Compound, Symmetry, Case, measured, Theory, Result
Ni₃Cu₅, P2/m, (010) plane strained biaxially by +1.5%, -, revPBE, volume 12 Å^3/atom
InGa₂AlO₆, R3, R3 atomic arrangement with 54% mixed pairs, -, PBE, calculated energy band gap 2.4 eV
zinc-blende cadmium monoxide, -, (110) plane strained biaxially by -2%, unstrained CdO (Fm-3m): volume = 12.94 Å³/atom (diffraction), PBE, volume 17 Å^3/atom
Ti₅W₃, Im3̄m, -, -, PBE, "near-Fermi-level density of states (DOS, window half-width ≈ 0.2 eV) 1.675 states/eV per atom"
CoNiAl₂, P4/mmm, under 4.5 GPa pressure, -, rSCAN, volume 11 Å^3/atom
Ga2AlN3, P3m1, +2.4% biaxial strain in the (10-10) plane, -, PET-OMAD-S (machine-learned potential), total energy per atom referenced to zero strain 14.33 meV/atom; mean biaxial stress (tension positive) 8.416 GPa
Si4CGe3, Amm2, -1.5% uniaxial strain along [100], -, PBE, "near-Fermi-level density of states (DOS, window half-width ≈ 0.2 eV) 0.111 states/eV per atom"
GeSi₂C₂Sn, P3m1, (0001) plane strained biaxially by +1.2%, -, PBE+D3(BJ), "near-Fermi-level density of states (DOS, window half-width ≈ 0.2 eV) 0.117 states/eV per atom"
MnFe₃B₄, Pm, "+2% (001) biaxial strain, out-of-plane dimension fixed", -, PET-OMat-S (machine-learned potential), total energy per atom referenced to zero strain 11.14 meV/atom; mean biaxial stress (tension positive) 10.60 GPa
NaLiHg, P6̄m2, -, -, PBE, volume 24 Å^3/atom
dimagnesium plumbide, Fm3̄m, -, "Debye temperature = 275 K (from elastic constants, from measured elastic constants)", r2SCAN, longitudinal sound velocity vl (polycrystalline) 3.915 km/s; isotropic aggregate VS 2.386 km/s; Debye temperature from elastic constants 261.9 K
titanium disulphide, -, "2D form, using the SnS₂ cell parameters", -, HSE06, CBM depth below vacuum 5.4 eV
ordered PtSi₀.₂₅Ge₀.₇₅, Pm, (100) plane strained biaxially by -0.5%, -, PBEsol, "near-Fermi-level density of states (DOS, window half-width ≈ 0.2 eV) 0.237 states/eV per atom; total energy per atom referenced to zero strain 0.566 meV/atom; mean biaxial stress (tension positive) -1.105 GPa"
antimony(III) sulfide, R3̄m, (0001) plane strained biaxially by +2.4%, unstrained Sb2S3 (Pnma): volume = 24.37 Å³/atom (diffraction), PBE+D3(BJ), volume 24 Å^3/atom
ordered Sn₂.₅Ge₀.₅C₂, R3m, -, -, rev-vdW-DF2, lattice parameter along the a axis 3.671 Å; unit-cell edge length c 47.27 Å; D_calc 6.450 g/cm^3; ⟨dNN⟩ 2.245 Å; shortest Ge–X distance (X in the first shell) 2.565 Å; first-shell Ge bond distance (max.) 2.682 Å
ordered Rb₀.₅K₀.₅Cl, P4/mmm, uniaxial strain ε = +1% along [100], "unstrained Rb0.5K0.5Cl (alloy, rock salt, Fm-3m): density = 2.434 g/cm³ (300 K, X-ray density)", PBE, unit-cell edge length c 6.549 Å; D_calc 2.296 g/cm^3; ⟨dNN⟩ 3.274 Å; shortest K–X distance (X in the first shell) 3.274 Å; first-shell K bond distance (max.) 3.286 Å; average lateral strain -0.303 %